With HSE06 hybrid DFT, we obtain for rocksalt stannous selenide (space group No. 225) (-1.5% uniaxial strain along [111]) a cell volume per atom of 26.9 Å³/atom. When unstrained SnSe (Fm-3m) is measured, the volume is 27.27 Å³/atom (diffraction).
Calculations on CuNi2Sr2 (space group No. 71) with BEEF-vdW yield a cell volume per atom of 21.9 Å³/atom.
With r2SCAN meta-GGA, we obtain for body-centered cubic columbium (+1.5% uniaxial strain along [001]) a cell volume per atom of 18.1 Å³/atom. Measurements on unstrained Nb (Im-3m) find a volume of 17.98 Å³/atom (diffraction).
With r2SCAN meta-GGA, we obtain for Ba3O7Ti2 (space group No. 42) (-1.5% uniaxial strain along [010]) a cell volume per atom of 14.4 Å³/atom.
Calculations on BaSe3Si (space group No. 12) with AM05 yield a cell volume per atom of 28.9 Å³/atom.
Calculations on AgCsO2 (space group No. 15) with HSE06 hybrid DFT yield a cell volume per atom of 24.9 Å³/atom.
Calculations on Ag2Cu (space group No. 194) with HSE06 hybrid DFT yield a cell volume per atom of 16.0 Å³/atom.
With DFT-LDA, we obtain for ordered Ga0.25Al0.75N (space group No. 156) (at 20 GPa) a cell volume per atom of 9.6 Å³/atom.